{"formula": "Al13P2", "sg": "R-3m", "xc": "r²SCAN-L", "remark": "doubtful: it includes the strain energy of another functional's geometry", "E_f [eV per atom]": 0.07}
{"formula": "tetragonal Pd₉AuSn₂", "sg": "P4/mmm", "xc": "PET-OMat-S (machine-learned potential)", "second-order elastic constant C44 [GPa]": 60.51, "νH": 0.375, "vL (polycrystal) [km s⁻¹]": 4.123, "speed of sound (shear waves, polycrystal) [km s⁻¹]": 1.845, "Debye temperature from elastic wave velocities [K]": 244.5}
{"formula": "Mn4SnC2As", "sg": "P-6m2", "case": "on the lattice of Mn4GeC2As", "xc": "DFT (r2SCAN)", "mean density of states in a window of roughly ±0.2 eV centred on EF [states/eV per atom]": 0.545, "degree of spin polarisation around EF [%]": -10.21, "max. atomic spin moment ms [μ_B]": 2.165}
{"formula": "trigonal Zr₅SSe₉", "sg": "P3m1", "case": "(0001) biaxial strain, ε = -3%", "xc": "r²SCAN+D3(BJ)", "V/N [A^3/atom]": 24.1}
{"formula": "β-Cr₂N", "sg": "P3̄1m", "case": "uniaxial strain ε = -1.6% along [0001]", "xc": "DFT (r2SCAN)", "V/N [A^3/atom]": 9.5, "expt.": "unstrained Cr2N (P-31m): volume 9.97 Å³/atom (diffraction)"}
{"formula": "monoclinic RbSeO₂F", "sg": "P2₁/m", "case": "(001) biaxial strain, ε = +0.8%", "xc": "DFT (PBEsol)", "hole effective mass mh* harmonically averaged over directions [m_e]": 3.729, "strain energy [meV/atom]": 0.106, "average in-plane stress (σxx + σyy)/2 (tensile > 0) [GPa]": 0.358}
{"formula": "monoclinic PbGe₇SeTe₇", "sg": "Cm", "xc": "DFT (r2SCAN)", "density ρ [g/cm^3]": 6.113, "average distance from each atom to its closest neighbor [angstrom]": 2.781, "cell parameter a [angstrom]": 15.14, "b-axis length [angstrom]": 4.202, "cell parameter along the c axis [angstrom]": 14.59, "lattice angle β of the conventional cell [deg]": 98.75}
{"formula": "monoclinic Nb₂BiN₆", "sg": "C2/m", "xc": "OFR2", "mean density of states in a window of roughly ±0.2 eV centred on EF [states/eV per atom]": 0.910}
{"formula": "tetragonal In₃GaAs₃Sb", "sg": "P4/mmm", "xc": "PET-OMAD-S (machine-learned potential)", "E_f [eV per atom]": 0.01}
{"formula": "rhombohedral SnSi₇", "sg": "R3̄m", "case": "keeping the GeSi₇ lattice", "xc": "vdW-DF2", "calculated Eg [eV]": 0.00}
{"formula": "trigonal HfSnPtSe₆", "sg": "P3m1", "case": "keeping the TiSnPtSe₆ lattice", "xc": "DFT (LDA)", "calculated Eg [eV]": 0.00}
{"formula": "trigonal Pt₃Co₃Ni₄", "sg": "P3m1", "case": "keeping the Fe₃Co₃Ni₄ lattice", "xc": "hybrid DFT (HSE06)", "mean density of states in a window of roughly ±0.2 eV centred on EF [states/eV per atom]": 0.380, "degree of spin polarisation around EF [%]": -40.92, "max. atomic spin moment ms [μ_B]": 1.993}
{"formula": "trigonal CdZn₃S₃Se", "sg": "P3m1", "xc": "PET-OMAD-S (machine-learned potential)", "polycrystalline shear modulus in the Voigt-Reuss-Hill approximation [GPa]": 26.66, "Young's modulus (Voigt–Reuss–Hill average) [GPa]": 70.56, "second-order elastic constant C11 [GPa]": 101.2, "second-order elastic constant C12 [GPa]": 50.03, "second-order elastic constant C13 [GPa]": 41.99, "second-order elastic constant C33 [GPa]": 130.9}
{"formula": "triclinic FeS₆F₂", "sg": "P1̄", "case": "ferromagnetically ordered", "xc": "r²SCAN0", "max. atomic spin moment ms [μ_B]": 3.707}
{"formula": "tetragonal Bi₂O₂Se", "sg": "I4/mmm", "xc": "N12", "electron band mass [m_e]": 0.17, "expt.": "electron mass 0.17 m_e (tetragonal anti-ThCr2Si2 type, single crystal, in the basal plane, Shubnikov-de Haas)"}
{"formula": "Al4CO4", "sg": "Cmc21", "xc": "hybrid DFT (HSE06)", "calculated smallest direct gap [eV]": 5.332}
{"formula": "monoclinic Co₃NiAl₂", "sg": "Cm", "xc": "hybrid DFT (HSE06)", "mean density of states in a window of roughly ±0.2 eV centred on EF [states/eV per atom]": 0.243, "degree of spin polarisation around EF [%]": -9.38, "max. atomic spin moment ms [μ_B]": 1.842}
{"formula": "CuAg2Sn4", "sg": "C2/m", "xc": "DFT (r2SCAN)", "V/N [A^3/atom]": 22.1}
{"formula": "Cu2Co2Al7", "sg": "C2/m", "xc": "BEEF-vdW", "calculated Eg [eV]": 0.00}
{"formula": "orthorhombic TaRuCoAl", "sg": "Pmmm", "case": "keeping the TaRuCoCu lattice", "xc": "PBEsol+DMFT", "maximum long-time d-shell magnetic moment in the paramagnetic phase [μ_B]": 0.105, "largest instantaneous d-shell moment m_inst [μ_B]": 1.444, "ratio of the quasiparticle effective mass to the band mass": 1.157}
{"formula": "rhombohedral TiW₃S₆Se₂", "sg": "R3̄m", "xc": "DFT (r2SCAN)", "589 nm refractive index": 1.868, "193 nm refractive index": 1.964}
{"formula": "monoclinic Ti₂Ta₂W₂C₃", "sg": "C2/m", "xc": "MACE-MPA-0 (machine-learned potential)", "V/N [A^3/atom]": 13.0}
{"formula": "tetragonal Ti₈Ru₃Pd", "sg": "P4/mmm", "xc": "DFT (PBEsol)", "mean density of states in a window of roughly ±0.4 eV centred on EF [states/eV per atom]": 0.906, "polycrystalline shear modulus in the Voigt-Reuss-Hill approximation [GPa]": 84.06, "Young's modulus (Voigt–Reuss–Hill average) [GPa]": 216.8, "second-order elastic constant C11 [GPa]": 311.8, "second-order elastic constant C12 [GPa]": 104.1, "second-order elastic constant C13 [GPa]": 119.2}
{"formula": "monoclinic SnGe₅", "sg": "P2₁/m", "xc": "GFN1-xTB (tight binding)", "V/N [A^3/atom]": 25.5}